(110) ScGaAlN₃ surface (I4mm, no. 107), d_slab = 8.6 Å | SCAN | calculated E_g 1.91 eV
LiCu₂VS₄ (P4̄2m, no. 111) | GW (G0W0 from PBE) | calculated E_g 2.24 eV
(110) face-centered cubic palladium surface, d_slab = 6.8 Å | PBE | calculated E_g 0.00 eV [lab value: bulk Pd (Fm-3m): band gap 0 eV (a metal, no gap)]
(0001) TiGe surface (P6₃/mmc, no. 194), d_slab = 10.1 Å | PBEsol | calculated E_g 0.00 eV
(010) ordered Sn₀.₅Ge₀.₅O₂ surface (P2₁2₁2, no. 18), d_slab = 10.2 Å | PBEsol | calculated E_g 1.31 eV
TiS (titanium(II) sulfide), film, in (101̄0) orientation,, ~8 Å thick, outermost S replaced by Te | HSEsol | calculated E_g 0.00 eV
Li2PtSb (F-43m), (110) surface, 13.5 Å film | r2SCAN | calculated E_g 0.00 eV
ZrTiN2Cl2 (P2/m) | r2SCAN | calculated E_g 1.27 eV
MoTeSe, atomically thin sheet | HSE06@PBE | calculated E_g 1.69 eV
Rb₄HCl₃ (P4/mmm, no. 123) | PBE0@PBE | calculated E_g 5.01 eV
cristobalite-like GeSe2 (I-42d), (110) surface, 10.2 Å film | HSE06@PBE | calculated E_g 2.31 eV [lab value: bulk GeSe2 (amorphous): optical gap 2.18 eV (298 K, Tauc gap)]
MoSSe (P3̄m1, no. 164), atomically thin sheet, layer count 2 | LDA (VWN) | calculated E_g 0.83 eV [lab value: MoSSe (P3m1): optical gap 1.68 eV (film, 1 layer, photoluminescence)]
(010) ordered PbS₀.₆Se₀.₄ surface (Immm, no. 71), d_slab = 12.2 Å | HSEsol | calculated E_g 1.74 eV
hexagonal close-packed iridium | vdW-DF-C09 | calculated E_g 0.00 eV [lab value: Ir (phase not stated): band gap 0 eV (metallic, no gap)]
CdZnSe2 (P3m1), (11-20) surface, 4.1 Å film | HSE06@PBE | calculated E_g 3.30 eV [lab value: bulk CdZnSe2 (alloy, F-43m): band gap 2.1 eV (experimental value quoted from Adachi's 2009 compilation)]
rock-salt AlAs (Fm-3m), (001) surface, 5.2 Å film | LDA (VWN) | calculated E_g 0.00 eV [lab value: bulk AlAs (phase not stated): band gap 2.23 eV (4 K, indirect)]
CdSnO₃ (cadmium metastannate) (C2/m, no. 12), (001) slab, d_slab = 7.0 Å | LAK | calculated E_g 1.76 eV [lab value: bulk CdSnO3 (Pnma): band gap 3.0 eV (powder)]
Cr₂SbTe (P6̄m2, no. 187) | HSE06 | calculated E_g 0.00 eV
ordered In₀.₅Ga₀.₅S (P6₃mc, no. 186) | rVV10 | calculated E_g 0.56 eV
(110) zinc-blende aluminium phosphide surface (F4̄3m, no. 216), d_slab = 3.9 Å | r2SCAN0 | calculated E_g 3.93 eV [lab value: bulk AlP (F-43m): band gap 2.45 eV (300 K)]
(112̄0) Sr₂Cl₂BrI surface (R3m, no. 160), d_slab = 4.8 Å | HSE06@PBE | calculated E_g 5.07 eV
defect stannite ZnIn2Se4 (I-42m), (101) surface, 5.2 Å film | HSE06@PBE | calculated E_g 2.16 eV [lab value: ZnIn2Se4 (I-42m): band gap 1.82 eV (film, 293 K, optical absorption)]
HfSSe (C2/m, no. 12), atomically thin sheet, 1 layer thick | GLLB-SC | calculated E_g 1.54 eV
RbLaSn₂O₆ (P4/mmm, no. 123) | PBE (remark: doubtful) | calculated E_g 0.98 eV